Computed values

When delafossite CuScO2 (R-3m) (temperature: 300) is calculated with Boltzmann equation in the hybrid HSE06, the Tr(κph)/3 at room temperature at the HSE06 level is 32.5 W/mK, the phonon thermal conductivity κph in the direction where it is lowest, from the Boltzmann equation with HSE06 at room temperature is 25.09 W/mK, the κL,max/κL,min at room temperature (HSE06, BTE) is 1.88, the HSE06-BTE average phonon linewidth normalized by frequency at room temperature is 1.17 % and the off-diagonal share of the lattice thermal conductivity at room temperature in an HSE06 BTE calculation is 0.46 %.

We ran DFT-r2SCAN on Sc2Ti3B10 (P6/mmm) (spin-orbit: if heavy) and found that its 300 K resistivity of 8-nm-wide square nanowires from r2SCAN, corrected for spin-orbit interaction where applicable is 23.4 uOhm cm.

When C20H56Br (Pm) is calculated with r2SCAN+rVV10, the volumetric mass density is 0.86 g/cm^3, the energy relative to the most stable decomposition products is 46 meV atom⁻¹, the E_coh per atom is 3.91 eV per atom and the DOS at EF is 0.03 per eV per atom.

We ran r2SCAN+rVV10 on HgTe4 (P3121) and found that its volumetric mass density is 7.20 g/cm^3, its energy relative to the most stable decomposition products is 9 meV atom⁻¹ and its E_coh per atom is 2.18 eV per atom.

When Mg3H4O (P-3m1) is calculated with r2SCAN+rVV10, the magnetization M is 0.00 μ_B/atom.

We ran DFT-r2SCAN on the (103) Hf4Zr2Mo2ON surface (I4/mmm) and found that its surface energy is 2.63 J m⁻².

When the (01-12) surface of CoIr2SeS3 (R-3m) is calculated with r2SCAN+rVV10 (remark: may be polar), the surface energy is 1.20 J m⁻².

In the lab, CaSO4 (Cmcm) shows a highest zone-centre phonon of 1160 cm⁻¹ (Raman). When calcium sulfate (P21/c) is calculated with a learned potential, harmonic, on a structure that the potential relaxed and DFT didn't, the frequency of the softest zone-centre optic mode with a machine-learning interatomic potential (negative when imaginary) is 67 1/cm, the MLIP highest zone-center phonon frequency without the non-analytical correction is 1269 1/cm, the lowest vibrational wavenumber among modes that double the unit cell (machine-learned force field, negative when imaginary) is 49 1/cm, the largest imaginary phonon frequency from a machine-learning potential (given as negative, 0 if none) is 0 1/cm, the highest phonon frequency from a machine-learned interatomic potential is 1303 1/cm and the mean phonon frequency ⟨ω⟩ (MLIP) is 501 1/cm.

We ran DFT-r2SCAN on In3HfO6 (R-3) and found that its optical transmission window width above the lowest-energy plasmon is 0.00 eV, its hyperbolic window width ΔE is 0.00 eV, its metric chroma (C*) is 5, its CIE 1976 lightness (L*) is 29, its CIELAB a* is -1 and its b* is -5.

We ran r2SCAN+rVV10 on LiSi3As3 (Pbam) and found that its E_f is -0.24 eV per atom.

When CsAsO3 (P21/c) is calculated with DD-r2SCANH with spin-orbit coupling, the calculated electronic band gap is 7.90 eV.

We ran r2SCAN+U on Na2Cu3(SeO3)4 (P-1) and found that its volumetric mass density is 3.67 g/cm^3 and its energy relative to the most stable decomposition products is 33 meV atom⁻¹.

We ran DFT-r2SCAN on Hf2CS MAX phase (P63/mmc) and found that its cell volume per atom is 14.8 A^3/atom.

When the (100) Nb5TcNi2B6 surface (Cm) (without spin polarization) is calculated with DFT-r2SCAN, the surface energy is 3.21 J m⁻².

When K2BaMo2O8 (R3m) is calculated with r2SCAN+rVV10, the elastic shear modulus is 22 GPa and the Young's modulus is 58 GPa.

When rutile palladium dioxide is calculated with DFT-r2SCAN, the calculated electronic band gap is 0.00 eV.